Computed values

Within HSE06, rhombohedral NiLaO3 (R-3c) is found to have a calculated bandgap energy of 0.0 eV. As measured, it has a band gap of 0 eV (a metal, no gap).

The (100) surface of DyNiSb2 (P4/nmm) (4.3 Å film) was studied in PBEsol+DMFT, where its maximum dynamically screened moment of a d shell in the paramagnetic state equals 0.072 μ_B, its max. d-shell μ_inst equals 0.978 μ_B and its effective mass enhancement equals 1.145.

A (100) slab of tetragonal Mg2BaSi2 (I4/mmm) (9.2 Å film) was studied in HSE06 (remark: doubtful: it includes the strain energy of another functional's geometry), where its surface energy γ equals 0.9 J/m^2.

A neutral vacant Br site (VBr) (site 2 of 3) in monoclinic LuLi3Br6 (C2) (30-atom cell) was studied in vdW-DF-cx, where its cell spin magnetic moment equals 1 μ_B and its highest spin magnetic moment among all atomic sites equals 0.478 μ_B.

A (11-20) slab of trigonal Hf2S (P-3m1) (8.5 Å film) was studied in HISS+SOC, where its electron work function equals 3.1 eV.

Within HSE06, tetragonal Mo4W4Ta (I4/mmm) is found to have a DOS within ~0.2 eV of E_F of 0.358 states/eV per atom.

A (110) slab of tetragonal RhCrTi2 (P4/mmm) (4.2 Å film) was studied in HSE06, where its calculated bandgap energy equals 0.0 eV.

Within r2SCAN+rVV10, Al-site Fe (FeAl) in chalcopyrite AlAgTe2 (10% Fe) (remark: doubtful) is found to have a calculated widest band gap in the vicinity of the Fermi level of 0.785 eV. As measured, undoped AlAgTe2 (chalcopyrite, I-42d) has a band gap of 2.27 eV (300 K).